Calculated properties

compound; symmetry; case; functional; result; measured
KPb2(CO3)2F; P6_3/mmc; -; HSE06 hybrid DFT; "computed least direct gap 4.90 eV; computed band gap with spin-orbit coupling 4.13 eV; computed least direct gap with spin-orbit coupling 4.53 eV"; band gap = 3.9 eV (UV-vis absorption edge)
Nb4SnSiC2; P-6m2; 119Sn Mössbauer effect; r2SCAN meta-GGA; "isomer shift against CaSnO3 or SnO2 (Sn) 1.97 mm/s; quadrupole splitting (Sn) 2.09 mm/s; field gradient Vzz (Sn) -25.2 ×10²¹ V/m²; field gradient's asymmetry (Sn) 0.00"; -